First-principles data

Q: What does GGA-PBE give for the (11-20) Hg2AsI surface (No. 160) (film thickness 6.7 Å)?
A: The ionization potential (IP) is 5.39 eV.

Task: estimate the Stillinger-Weber (force field) result for ordered ZnS0.4Se0.4Te0.2 (No. 160).
Answer: lowest zone-center optical phonon frequency (negative if imaginary) 42.89 cm^-1

Q: What does GGA-PBEsol give for the (100) InGaAlSb3 surface (No. 44) (film thickness 4.4 Å)?
A: The calculated direct gap E_g,dir is 0.906 eV.

Q: What does GGA-PBEsol give for N_i^0 in Ag2Al5 (No. 166) (28-atom host supercell)?
A: The density of states N(E) averaged over approximately E_F ± 0.4 eV is 0.339 states/eV per atom.

Q: What does GGA-PBEsol give for W_Ta in TiNb2TaC4 (No. 10) (1 in every 4 substituted)?
A: The substitution energy is 1.49 eV.

Q: What does DFT-LDA give for Ti3Co2PdGe3 (No. 38)?
A: The total magnetic moment per atom is 0.00 μB/atom.

Task: estimate the r2SCAN+D3(BJ)-ATM result for P_C in TaHf5CN5 (No. 156) (1 in every 4 substituted) (remark: doubtful: the cells may differ in a second way, such as a distortion that only some of them made, so their differences needn't come from the stated change).
Answer: density of states N(E) averaged over approximately E_F ± 0.4 eV 0.264 states/eV per atom

Q: What does PBE+D3(BJ) give for Bi_Mo (site 3 of 4) in ordered MoS1.25Se0.25Te0.5 (No. 156) (25% Bi-doped)?
A: The lattice parameter along the a axis is 3.366 Å, the unit-cell parameter c is 25.27 Å, the mean distance between the dopant and its 6 nearest neighbours is 2.709 Å and the volume change per atom is 8.318 %.

Task: estimate the optB88-vdW result for SnGeO4 (Pmn21).
Answer: calculated largest gap near E_F 0.769 eV and calculated HOMO-LUMO gap 0.769 eV

Q: What does GGA-PBE give for In2S3 (R-3c)?
A: The E_f is -0.53 eV atom⁻¹.
In experiments on In2S3 (I41/amd), the formation enthalpy is -360 kJ/mol (298 K, thermochemical tables).

Q: What does DFT-LDA give for N substituting for O (next to 2 Ta) in TaNbO5 (Pm) (1 in 20) (remark: doubtful: it includes the strain energy of another functional's geometry)?
A: The substitution energy is 5.50 eV.

Task: estimate the DFT-LDA result for the (010) surface of K2PtS2 (Immm) (13.7 Å film).
Answer: calculated direct gap E_g,dir 1.080 eV

Task: estimate the HSE06@PBE result for ordered W0.5Mo0.5Se0.5Te1.5 (No. 11).
Answer: calculated band gap E_g 1.16 eV

Task: estimate the GGA-PBE result for ordered Mg0.5Zn0.5Sc2N2F2 (No. 216).
Answer: density 3.583 g/cc, mean nearest-neighbour distance 2.058 Å, lattice parameter along the a axis 9.063 Å, average distance between Mg and its 4 nearest neighbours 2.032 Å and average distance between Zn and its 4 nearest neighbours 2.130 Å

Q: What does PET-MAD-S 1.6 (machine-learned potential) give for the (110) cubic SrF2 surface (film thickness 8.2 Å)?
A: The surface energy σ is 0.65 J m-2.
When SrF2 (fluorite, Fm-3m) is measured, the surface energy is 0.356 J/m² (controlled cleavage).

Task: estimate the MACE-MPA-0 (machine-learned potential) result for O_i^0 in vulcanite (CuTe) (Cu-rich case, periodic cell with 32 atoms) (remark: doubtful: it includes the strain energy of another functional's geometry).
Answer: E_f -0.05 eV

Task: estimate the r²SCAN result for a neutral Li vacancy in Li6VCl8 (Fm-3m) (30-atom cell).
Answer: calculated largest gap near E_F 1.956 eV and calculated HOMO-LUMO gap 0.000 eV

Task: estimate the rVV10 result for the (001) Ti2NbN3 surface (No. 139) (film thickness 6.4 Å).
Answer: density of states N(E) averaged over approximately E_F ± 0.2 eV 0.409 states/eV per atom

Q: What does r²SCAN give for Al_B^0 in AlBN2 (No. 160) (28-atom supercell, elemental reference states)?
A: The E_f is -1.57 eV.

Q: What does PET-OMat-S (machine-learned potential) give for Zr_Ti in TiTaSi4 (No. 22) (1 in every 6 substituted)?
A: The substitution energy is 0.23 eV.

Q: What does PBEsol+D3(BJ) give for a two-dimensional structure of InSbTe3 (No. 160) (1 ML) (remark: doubtful)?
A: The E_vac − E_CBM is 4.97 eV.

Task: estimate the r2SCAN+D4 result for the (10-10) hcp Sr surface (No. 194) (film thickness 14.5 Å) (remark: doubtful: it includes the strain energy of another functional's geometry).
Answer: surface energy σ 0.41 J m-2

Q: What does RPBE give for diamond cubic Si (No. 227)?
A: The calculated largest gap near E_F is 0.659 eV and the calculated HOMO-LUMO gap is 0.659 eV.
When it is measured, the band gap is 1.1 eV (diamond structure, 0 K).

Q: What does DFT-LDA give for TaMoS4 (No. 59) (remark: doubtful)?
A: The density of states N(E) averaged over approximately E_F ± 0.4 eV is 0.423 states/eV per atom.